Computed values

tetragonal Zn2CdSeTe2 (space group I-4m2)
functional: r²SCAN0
calculated largest spacing between adjacent energy levels near the Fermi level: 2.789 eV
calculated E_gap (HOMO-LUMO): 2.789 eV

ilmenite-type ZnSnO3 (space group R-3)
functional: HSE06 hybrid DFT
calculated largest spacing between adjacent energy levels near the Fermi level: 3.420 eV
calculated E_gap (HOMO-LUMO): 3.420 eV
measured: band gap = 3.7 eV (powder, optical absorption)

monoclinic BiSAt (space group P21/m), Te(At), site fraction 1/8
functional: r²SCAN+D4
calculated largest spacing between adjacent energy levels near the Fermi level: 1.365 eV
calculated E_gap (HOMO-LUMO): 0.000 eV

monoclinic ordered In0.625Ga0.375Te0.5Se0.5 (space group Pm), S(Te) (site 4 of 4), site fraction 1/8
functional: HSE03
remark: doubtful
calculated largest spacing between adjacent energy levels near the Fermi level: 0.846 eV

tetragonal barium tungstate, Ti(W), site fraction 1/8
functional: HSE06 hybrid DFT
calculated largest spacing between adjacent energy levels near the Fermi level: 4.161 eV
calculated E_gap (HOMO-LUMO): 0.000 eV
net spin magnetization integrated over the cell: 2 μB
maximum atom-resolved spin moment: 0.473 μB

monoclinic ordered PtS0.5SeTe0.5 (space group P21), P(Se) (next to 2 Pt and 1 Te), dopant: P, 12.5%
functional: HSE06 hybrid DFT
remark: doubtful: the run may have ended in a false, metastable or unconverged electronic or spin state
calculated largest spacing between adjacent energy levels near the Fermi level: 1.042 eV
calculated E_gap (HOMO-LUMO): 0.000 eV
net spin magnetization integrated over the cell: 0.250 μB
maximum atom-resolved spin moment: 0.055 μB

monoclinic ordered CaSn0.5Ge0.5Se2 (space group P2/m)
functional: HSE06 hybrid DFT
calculated largest spacing between adjacent energy levels near the Fermi level: 1.498 eV
calculated E_gap (HOMO-LUMO): 1.498 eV

trigonal AgMgCl3 (space group P-31m), Al(Mg), site fraction 1/6
functional: OFR2
calculated largest spacing between adjacent energy levels near the Fermi level: 2.892 eV
calculated E_gap (HOMO-LUMO): 0.000 eV